Calculations on monoclinic VMgS2 in C2/m with DFT-PBEsol yield a V/N of 16 Å3/atom.
With DFT-PBEsol, we obtain for tetragonal AlPt2Ti in P4/mmm ((001) plane strained biaxially by -2%) a V/N of 14 Å3/atom.
Calculations on Mo3S2Se4 in Cm with r2SCAN+D3(BJ) yield a V/N of 20 Å3/atom.
With LAK, we obtain for Heusler AlRu2Ti a V/N of 14 Å3/atom.
Calculations on 3R-CaSi2 in R-3m with MACE-MPA-0 (machine-learned potential) yield a V/N of 22 Å3/atom. In experiments on CaSi2 (P-3m1), the volume is 22.25 Å³/atom (diffraction).
With AM05, we obtain for C14 TaCo2 in P63/mmc (+1% biaxial strain in the (0001) plane) a V/N of 12 Å3/atom. When unstrained TaCo2 (Fd-3m) is measured, the volume is 12.59 Å³/atom (diffraction).
With DFT-r2SCAN, we obtain for rhombohedral GaIn6P4As3 in R3m a V/N of 26 Å3/atom.
With PET-OMat-S (machine-learned potential), we obtain for monoclinic Zn2HgMgTeSe3 in Cm ((001) plane strained biaxially by -3%) a V/N of 27 Å3/atom.